tetragonal PTO (space group #99) by r²SCANh => V/N 13.0 Å³/atom; vs expt.: volume = 12.66 Å³/atom (90 K, diffraction)
CuV2O6 (copper metavanadate) (space group #2), [001] axis strained uniaxially by -0.5% by DFT (PBEsol) => V/N 12.6 Å³/atom
LuSbS4 (space group #15) by r2SCAN meta-GGA => V/N 22.4 Å³/atom
Zr3N (space group #167) by rSCAN => V/N 18.2 Å³/atom
CaHfNbIr2 (space group I-4m2) by r²SCAN-L => V/N 21.4 Å³/atom
Mg2CdZnSe4 (space group #25) by PBEsol+U => V/N 25.4 Å³/atom
RbCsK3F5 (space group Cm) by r2SCAN meta-GGA => V/N 21.1 Å³/atom
Rb2NaInF6 (space group #225) by HSE06 hybrid DFT => V/N 16.7 Å³/atom
HfPd2In (space group Fm-3m) by DFT (PBEsol) => V/N 17.2 Å³/atom
CrB-type molybdenum monoboride by rev-vdW-DF2 => V/N 10.3 Å³/atom; vs expt.: MoB (I41/amd): volume = 10.23 Å³/atom (diffraction)
K4SeSO6 (space group #156), (0001) plane strained biaxially by -2% by DFT (PBEsol) => V/N 18.0 Å³/atom
Ga5Al3N8 (space group R3m) by r2SCAN meta-GGA => V/N 11.0 Å³/atom
Cs3TaO2S2 (space group #44), at p = 2 GPa by PET-OMAD-S (machine-learned potential) => V/N 29.4 Å³/atom
MnMo3Co4 (space group I4/mmm) by DFT (PBEsol) => V/N 12.0 Å³/atom
monoclinic hafnium molybdate (space group #15), (001) plane strained biaxially by -1% by r2SCAN meta-GGA => V/N 12.7 Å³/atom
V8Pd (space group I4/mmm), at 3 GPa by HISS => V/N 12.9 Å³/atom
211 MAX phase Hf2AlC by r²SCAN+SOC => V/N 16.5 Å³/atom
AgTl4AlSe8 (space group #111) by SevenNet-l3i5 (machine-learned potential) => V/N 31.3 Å³/atom
SnSiS2Se2 (space group #5) by DFT (PBEsol) => V/N 26.4 Å³/atom
Ag (silver), [111] axis strained uniaxially by +0.8% by AM05 => V/N 16.7 Å³/atom; vs expt.: unstrained Ag (Fm-3m): volume = 17.05 Å³/atom (293 K, diffraction)
Ti2Al2CN (space group #44) by r2SCAN meta-GGA => V/N 12.2 Å³/atom
ZrPtGe (space group #216), (001) plane strained biaxially by -3% by r2SCAN meta-GGA => V/N 19.1 Å³/atom; vs expt.: unstrained ZrPtGe (Pnma): volume = 16.91 Å³/atom (295 K, diffraction)
LaZnInGa2 (space group Imm2) by BLYP => V/N 23.8 Å³/atom
Mg2PtCu (space group #123) by r2SCAN meta-GGA => V/N 15.4 Å³/atom
elpasolite Cs2NaLuBr6 by N12 => V/N 35.8 Å³/atom
PtRh3 (space group #65) by DFT (PBEsol) => V/N 13.9 Å³/atom
Sc6SnSi2Te3 (space group #12) by PET-OMAD-S (machine-learned potential) => V/N 23.0 Å³/atom
B19 TiPd (space group #51), (100) plane strained biaxially by -1.2% by DFT (PBEsol) => V/N 14.9 Å³/atom; vs expt.: unstrained TiPd (Pm-3m): volume = 16.08 Å³/atom (diffraction)
Al3AsSb2 (space group #119), (001) plane strained biaxially by -1.2% by optB86b-vdW => V/N 27.2 Å³/atom
YPdGa2Al4 (space group #123) by r2SCAN meta-GGA => V/N 18.1 Å³/atom
CsLiZnF6 (space group P312) by DFT (PBEsol) => V/N 16.2 Å³/atom
eta-Ti3N2, at p = 5 GPa by DFT (PBEsol) => V/N 10.7 Å³/atom